crystal & symmetry & case & theory & remark & result & observed \\
\hline
cesium tetrafluoroantimonate(III) (CsSbF$_{4}$) & C2 & in the unit cell of CsAsF$_{4}$ & r2SCAN meta-GGA & - & electron effective mass m* 1.21 m_0 & - \\
Co$_{4}$KRbTe$_{4}$ & C2/m & ferromagnetic & r2SCAN meta-GGA & doubtful: it includes the strain energy of another functional's geometry & formation enthalpy -0.30 eV atom⁻¹ & - \\
NiIrHf & Cmcm & - & DFT (PBEsol) & - & formation enthalpy -0.65 eV atom⁻¹ & - \\
CdTiO3 & Pnma & +1.6% uniaxial strain along [001] & DFT (PBEsol) & - & electron effective mass m* 0.81 m_0 & - \\
ZrSrSb & I4/mmm & - & r2SCAN meta-GGA & - & formation enthalpy -0.82 eV atom⁻¹ & - \\
carbon dioxide (CO$_{2}$) & P4$_{2}$/mnm & - & HSE06+D3 & - & bulk modulus K 6 GPa & CO2 (Pa-3): bulk modulus = 8 GPa (from measured speeds of sound) \\
Sb6S2Te7 & C2/m & - & rev-vdW-DF2 & - & volume 31.0 Å3/atom & - \\
In$_{2}$Co & Fddd & uniaxial [001] strain of -0.75% & r2SCAN+SOC & doubtful: the average over energy may be far from the value at the Fermi level itself, and can even change the other way & density of states within about 0.4 eV of the Fermi energy 0.862 states/eV per atom & - \\
Ag$_{2}$CuRbSe$_{2}$ & C2/m & - & r2SCAN+D3(BJ)-ATM & - & formation enthalpy -0.48 eV atom⁻¹ & - \\
Bi$_{2}$Ba$_{5}$OSe & P4/mmm & - & SCAN & - & direction-averaged hole mass m$_{h}$ (harmonic mean) 0.212 m_0 & - \\
AuVZr$_{2}$ & P4/mmm & - & DFT (PBEsol) & - & bulk modulus K 140 GPa & - \\
NiPt$_{2}$Ta & Pmmn & - & SCAN & - & density of states within about 0.2 eV of the Fermi energy 0.512 states/eV per atom & - \\
AlGa$_{2}$B$_{2}$P$_{5}$ & R3m & uniaxial [0001] strain of -2% & r2SCAN meta-GGA & - & a 3.619 Å; cell length c 43.87 Å; crystal density 3.433 g/cm^3; average nearest-neighbour interatomic distance 2.125 Å; distance from gallium to the closest atom in its first coordination shell 2.263 Å; largest Ga–ligand distance in the first coordination shell 2.304 Å & - \\
In$_{5}$Ti$_{4}$Sc & P4/mmm & - & DFT (PBEsol) & doubtful & density of states within about 0.2 eV of the Fermi energy 0.794 states/eV per atom & - \\
Ni$_{4}$Co & I4/m & sheared by +4.5% between the [110] and [001] axes & DFT (PBEsol) & - & theoretical bandgap 0.00 eV & - \\
Nb5S2 & I4/mmm & - & PET-OMAD-S (machine-learned potential) & doubtful: it includes the strain energy of another functional's geometry & formation enthalpy -0.64 eV atom⁻¹ & - \\
Ca$_{3}$SiO & Imma & (010) biaxial strain, ε = -1.5% & HSE06 hybrid DFT & - & theoretical bandgap 0.46 eV & unstrained Ca3SiO (Imma): band gap = 0.87 eV (powder, diffuse reflectance) \\
CoBa$_{2}$B$_{2}$O$_{6}$ & R-3m & - & r2SCAN meta-GGA & - & degree of spin polarisation around E$_{F}$ -100 %; largest atomic spin magnetic moment 2.682 μB & - \\
bromoform (CHBr$_{3}$) & P6$_{3}$ & P = 4 GPa & HSE06+D3 & - & theoretical E$_{g}$^dir 4.841 eV & - \\
hydrogen hexacyanocobaltate(III) (CoC$_{6}$N$_{6}$H$_{3}$) & P-31m & - & r2SCAN meta-GGA & doubtful & electron effective mass m* 2.45 m_0 & - \\
1T-hafnium ditelluride & - & (0001) biaxial strain, ε = -2.4% & DFT-LDA & - & density of states within about 0.2 eV of the Fermi energy 0.334 states/eV per atom; average v$_{F}$ 6.288 10⁵ m/s; total energy per atom referenced to zero strain 10.17 meV per atom; avg. in-plane stress (+ = tension) -2.465 GPa & - \\
TlK$_{2}$CsCl$_{4}$ & P2/m & - & TASK & - & onset of the high-absorption region (α ≥ 10/μm) 6.471 eV; power reflection coefficient at 589 nm 4.884 %; index of refraction n for 589 nm light 1.567; k (589 nm) 0.000; index of refraction n for 193 nm light 2.070; k (193 nm) 0.095 & - \\
Na2Li2SrP2 & R-3m & - & MACE-MPA-0 (machine-learned potential) & - & elastic stiffness coefficient c$_{44}$ 27.03 GPa; ν (Hill average) 0.212; polycrystalline longitudinal elastic wave velocity v$_{l}$ 5.884 km s⁻¹; polycrystalline shear wave velocity 3.558 km s⁻¹; θ$_{D}$ from elastic constants 423.9 K & - \\
Ru$_{6}$Co & R-3m & - & MACE-MPA-0 (machine-learned potential) & without LO-TO splitting & highest phonon wavenumber at q = 0 (without LO–TO splitting) 212 cm^-1 & - \\
ScAl6GaAs8 & P3m1 & - & r2SCAN meta-GGA & doubtful: the cell is unstable against strain in DFT & G$_{H}$ 25.33 GPa; aggregate Young's modulus Y (VRH) 68.09 GPa; elastic stiffness coefficient c$_{11}$ 128.1 GPa; elastic stiffness coefficient c$_{12}$ 48.03 GPa; elastic stiffness coefficient c$_{13}$ 37.77 GPa; elastic stiffness coefficient c$_{33}$ 151.8 GPa & - \\
RuGe & C2/m & uniaxial [001] strain of +2% & DFT (PBEsol) & - & a 11.54 Å; unit-cell parameter b 3.805 Å; cell length c 5.658 Å; crystal density 9.611 g/cm^3; average nearest-neighbour interatomic distance 2.490 Å; distance from ruthenium to the closest atom in its first coordination shell 2.449 Å & - \\
WMoZr$_{6}$N$_{12}$ & Cm & ε = +1.5% along [010], all other strain components zero & r2SCAN meta-GGA & - & electron effective mass m* 0.97 m_0 & - \\
GaRhNbLi & F-43m & - & MACE-MPA-0 (machine-learned potential) & - & bulk modulus K 176 GPa & - \\
TiNb$_{4}$C$_{5}$ & R-3m & - & r2SCAN meta-GGA & - & formation enthalpy -0.78 eV atom⁻¹ & - \\
TiZr$_{2}$HfO$_{8}$ & C222 & (010) biaxial strain, ε = -1.5% & DFT-LDA & - & volume 13.0 Å3/atom & - \\
EuPd5 & P6/mmm & - & PET-OMat-S (machine-learned potential) & - & elastic stiffness coefficient c$_{44}$ 47.64 GPa; ν (Hill average) 0.321; polycrystalline longitudinal elastic wave velocity v$_{l}$ 4.198 km s⁻¹; polycrystalline shear wave velocity 2.156 km s⁻¹; θ$_{D}$ from elastic constants 270.9 K & - \\
HgSnPb$_{3}$S$_{5}$ & R3m & - & evGW0@r2SCAN & - & theoretical E$_{g}$^dir 0.690 eV & - \\